Formula & Symmetry & Case & Method & Remark & Result & expt. \\
\hline
TaMoS$_{4}$ & P$\bar{6}$m2 & (0001) in-plane biaxial strain of -0.5% & PBE+D3(BJ) & - & length of lattice vector a 3.212 angstrom; lattice parameter c 12.02 angstrom; calculated density 6.263 g/cc; average nearest-neighbor distance 2.430 angstrom; shortest bond length from Mo to its first coordination sphere 2.412 angstrom; maximum distance from Mo to its first-shell neighbors 2.412 angstrom & - \\
Cd$_{2}$Zn$_{2}$S$_{3}$Se & Pm & - & GGA-PBE & - & length of lattice vector a 6.715 angstrom; lattice constant b 4.044 angstrom; lattice parameter c 7.004 angstrom; calculated density 4.634 g/cc; average nearest-neighbor distance 2.441 angstrom; β (conventional cell) 90.03 deg & - \\
Nb$_{3}$Ru$_{2}$Al$_{7}$ & Fmmm & - & r2SCAN meta-GGA & - & length of lattice vector a 5.470 angstrom; lattice constant b 8.194 angstrom; lattice parameter c 16.53 angstrom; calculated density 6.003 g/cc; average nearest-neighbor distance 2.728 angstrom; shortest bond length from Al to its first coordination sphere 2.735 angstrom & - \\
Mo$_{3}$RuNi$_{2}$Si$_{3}$ & P3m1 & (0001) in-plane biaxial strain of -0.5% & GGA-PBE & - & length of lattice vector a 3.935 angstrom; lattice parameter c 10.15 angstrom; calculated density 7.205 g/cc; average nearest-neighbor distance 2.398 angstrom; shortest bond length from Ru to its first coordination sphere 2.424 angstrom; maximum distance from Ru to its first-shell neighbors 2.576 angstrom & - \\
W$_{2}$MoSi$_{6}$ & C222 & (001) in-plane biaxial strain of +1% & GGA-PBEsol & - & length of lattice vector a 4.621 angstrom; lattice constant b 8.013 angstrom; lattice parameter c 6.552 angstrom; calculated density 8.653 g/cc; average nearest-neighbor distance 2.551 angstrom; shortest bond length from W to its first coordination sphere 2.567 angstrom & - \\
Pb4Se3Te & R-3m & - & GGA-PBEsol & - & length of lattice vector a 4.375 angstrom; lattice parameter c 42.85 angstrom; calculated density 8.369 g/cc; average nearest-neighbor distance 3.075 angstrom & - \\
ordered Hf$_{1.5}$Zr$_{1.5}$N$_{2}$ & C2/m & under uniaxial strain of +1.5% in the [001] direction & GGA-PBE & - & length of lattice vector a 15.70 angstrom; lattice constant b 3.237 angstrom; lattice parameter c 5.705 angstrom; calculated density 9.978 g/cc; average nearest-neighbor distance 2.283 angstrom; shortest bond length from Zr to its first coordination sphere 2.280 angstrom & - \\
Cd$_{7}$ZnS$_{4}$Te$_{4}$ & R3m & under uniaxial strain of +1% in the [0001] direction & GGA-PBEsol & - & length of lattice vector a 4.293 angstrom; lattice parameter c 86.11 angstrom; calculated density 5.404 g/cc; average nearest-neighbor distance 2.594 angstrom; shortest bond length from Zn to its first coordination sphere 2.319 angstrom; maximum distance from Zn to its first-shell neighbors 2.542 angstrom & - \\
FeNi$_{2}$Ge & P4/mmm & (001) in-plane biaxial strain of -2% & GGA-PBEsol & not the ground state & length of lattice vector a 3.460 angstrom; lattice parameter c 3.654 angstrom; calculated density 9.333 g/cc; average nearest-neighbor distance 2.447 angstrom; shortest bond length from Ni to its first coordination sphere 2.447 angstrom; maximum distance from Ni to its first-shell neighbors 2.516 angstrom & - \\
Ta$_{2}$Nb$_{2}$CN$_{3}$ & P3m1 & (0001) in-plane biaxial strain of +0.5% & GGA-PBE & - & length of lattice vector a 3.021 angstrom; lattice parameter c 11.06 angstrom; calculated density 11.43 g/cc; average nearest-neighbor distance 2.206 angstrom; shortest bond length from Ta to its first coordination sphere 2.196 angstrom; maximum distance from Ta to its first-shell neighbors 2.263 angstrom & - \\
PtCuAsS2 & Cmc21 & -1.2% uniaxial strain along [010] & r2SCAN meta-GGA & - & length of lattice vector a 3.789 angstrom; lattice constant b 15.64 angstrom; lattice parameter c 5.880 angstrom; calculated density 7.581 g/cc; average nearest-neighbor distance 2.286 angstrom; shortest bond length from As to its first coordination sphere 2.274 angstrom & PtCuAsS2 (Cmc21): a = 3.756, b = 15.876, c = 5.852 Å (diffraction, on the paper's own axes); unstrained PtCuAsS2 (daomanite, Ama2): density 7.57 g/cm³ \\
NbAl2 & I4/mmm & at 9 GPa & GGA-PBEsol & - & length of lattice vector a 3.029 angstrom; lattice parameter c 9.927 angstrom; calculated density 5.356 g/cc; average nearest-neighbor distance 2.674 angstrom & - \\
B2 MgEr & - & - & GGA-PBEsol & - & length of lattice vector a 3.798 angstrom; calculated density 5.806 g/cc; average nearest-neighbor distance 3.289 angstrom & a = 3.748 Å (CsCl type) \\
GdPt$_{2}$GeSi & P4/nmm & - & PBE+U & - & length of lattice vector a 4.273 angstrom; lattice parameter c 10.07 angstrom & - \\
YLiS$_{2}$O$_{8}$ & Amm2 & at 10 GPa & DFT-LDA & - & length of lattice vector a 6.368 angstrom; lattice constant b 6.493 angstrom; lattice parameter c 5.903 angstrom; calculated density 3.917 g/cc; average nearest-neighbor distance 1.570 angstrom; shortest bond length from O to its first coordination sphere 1.447 angstrom & - \\
MoVS4 & P-6m2 & -1.2% biaxial strain in the (0001) plane & PBE+D3(BJ) & - & length of lattice vector a 3.107 angstrom; lattice parameter c 11.87 angstrom; calculated density 4.605 g/cc; average nearest-neighbor distance 2.361 angstrom; shortest bond length from S to its first coordination sphere 2.332 angstrom; maximum distance from S to its first-shell neighbors 2.389 angstrom & - \\
Sn2GeSiO8 & Cmm2 & +1% biaxial strain in the (001) plane & GGA-PBE & - & length of lattice vector a 6.551 angstrom; lattice constant b 6.567 angstrom; lattice parameter c 6.033 angstrom; calculated density 5.965 g/cc; average nearest-neighbor distance 1.895 angstrom; shortest bond length from O to its first coordination sphere 1.809 angstrom & - \\
Zn$_{3}$O$_{2}$S & Imm2 & at 12 GPa & GGA-PBE & - & length of lattice vector a 3.394 angstrom; lattice constant b 10.18 angstrom; lattice parameter c 4.593 angstrom; calculated density 5.445 g/cc; average nearest-neighbor distance 2.001 angstrom; shortest bond length from Zn to its first coordination sphere 1.950 angstrom & - \\
AlB2As3 & P3m1 & +0.8% biaxial strain in the (0001) plane & rVV10 & - & length of lattice vector a 3.437 angstrom; lattice parameter c 21.24 angstrom; calculated density 4.180 g/cc; average nearest-neighbor distance 2.224 angstrom; shortest bond length from Al to its first coordination sphere 2.537 angstrom; maximum distance from Al to its first-shell neighbors 2.696 angstrom & - \\
Li4Ti2SiGeO10 & P-4m2 & - & GGA-PBEsol & - & length of lattice vector a 6.517 angstrom; lattice parameter c 4.409 angstrom; calculated density 3.406 g/cc; average nearest-neighbor distance 1.776 angstrom & - \\
TmCo6Ge6 (thulium cobalt germanide) & P6/mmm & - & GGA-PBE & - & length of lattice vector a 5.087 angstrom; lattice parameter c 7.830 angstrom & - \\
δ′-Ti$_{2}$N & I4$_{1}$/amd & (001) in-plane biaxial strain of -1.6% & GGA-PBEsol & - & length of lattice vector a 4.041 angstrom; lattice parameter c 8.855 angstrom; calculated density 5.042 g/cc; average nearest-neighbor distance 2.028 angstrom; shortest bond length from N to its first coordination sphere 2.028 angstrom; maximum distance from N to its first-shell neighbors 2.042 angstrom & unstrained Ti2N (P42/mnm): density 4.913 g/cm³ (X-ray density); unstrained Ti2N (δ', I41/amd): a = 4.14, c = 8.805 Å (298 K, nominal composition, outside single-phase range) \\
PtNi$_{3}$Al$_{4}$ & Pm & under uniaxial strain of +1% in the [010] direction & GGA-PBEsol & - & length of lattice vector a 5.053 angstrom; lattice constant b 3.963 angstrom; lattice parameter c 5.316 angstrom; calculated density 7.806 g/cc; average nearest-neighbor distance 2.432 angstrom; shortest bond length from Al to its first coordination sphere 2.389 angstrom & - \\
ordered Sc$_{0.5}$Al$_{0.5}$N & R$\bar{3}$m & - & GGA-PBE & - & length of lattice vector a 3.047 angstrom; lattice parameter c 29.78 angstrom; calculated density 4.158 g/cc; average nearest-neighbor distance 2.137 angstrom & - \\
WMoS$_{2}$Se$_{2}$ & Cm & (100) in-plane biaxial strain of -0.5% & PBE+D3(BJ) & - & length of lattice vector a 25.52 angstrom; lattice constant b 3.197 angstrom; lattice parameter c 5.533 angstrom; calculated density 7.552 g/cc; average nearest-neighbor distance 2.443 angstrom; shortest bond length from Mo to its first coordination sphere 2.401 angstrom & - \\
CaSrHf2O6 & P4/mmm & at 12 GPa & DFT-LDA & - & length of lattice vector a 3.979 angstrom; lattice parameter c 7.958 angstrom; calculated density 7.652 g/cc; average nearest-neighbor distance 2.149 angstrom; ⟨d$_{NN}$⟩ (Ca site, 12-fold coordination) 2.798 angstrom & - \\
Mg2CdIn2SiO8 & Cm & - & r2SCAN meta-GGA & - & length of lattice vector a 17.34 angstrom; lattice constant b 3.289 angstrom; lattice parameter c 5.918 angstrom; calculated density 5.423 g/cc; average nearest-neighbor distance 1.927 angstrom; β (conventional cell) 97.11 deg & - \\
Fe$_{5}$B$_{2}$P & I4/mcm & (001) in-plane biaxial strain of +1.5% & GGA-PBEsol & - & length of lattice vector a 5.471 angstrom; lattice parameter c 10.04 angstrom; calculated density 7.331 g/cc; average nearest-neighbor distance 2.091 angstrom; shortest bond length from Fe to its first coordination sphere 2.129 angstrom; maximum distance from Fe to its first-shell neighbors 2.621 angstrom & unstrained Fe5B2P (tetragonal, I4/mcm): a = 5.488, c = 10.364 Å \\
RuPdZn2 & Pmm2 & +0.5% biaxial strain in the (010) plane & DFT-LDA & - & length of lattice vector a 2.667 angstrom; lattice constant b 4.119 angstrom; lattice parameter c 4.892 angstrom; calculated density 10.45 g/cc; average nearest-neighbor distance 2.590 angstrom; shortest bond length from Pd to its first coordination sphere 2.604 angstrom & - \\
LiBiTi2O6 & Pmm2 & +1.2% uniaxial strain along [100] & GGA-PBE & - & length of lattice vector a 3.764 angstrom; lattice constant b 7.557 angstrom; lattice parameter c 4.836 angstrom; calculated density 4.920 g/cc; average nearest-neighbor distance 1.919 angstrom; shortest bond length from Li to its first coordination sphere 1.993 angstrom & - \\
MoAl2 & I41/amd & - & GGA-PBE & - & length of lattice vector a 3.899 angstrom; lattice parameter c 24.06 angstrom; calculated density 5.443 g/cc; average nearest-neighbor distance 2.641 angstrom; shortest bond length from Mo to its first coordination sphere 2.638 angstrom; maximum distance from Mo to its first-shell neighbors 3.107 angstrom & - \\
Ag3Sb & Pmm2 & +1% biaxial strain in the (100) plane & r2SCAN meta-GGA & - & length of lattice vector a 3.152 angstrom; lattice constant b 4.759 angstrom; lattice parameter c 5.293 angstrom; calculated density 9.315 g/cc; average nearest-neighbor distance 2.934 angstrom; shortest bond length from Ag to its first coordination sphere 2.911 angstrom & Ag3Sb (Pmm2): a = 2.979, b = 4.813, c = 5.215 Å (diffraction, on the paper's own axes); unstrained Ag3Sb (dyscrasite, Pmm2): density 9.72 g/cm³ (calculated from X-ray cell) \\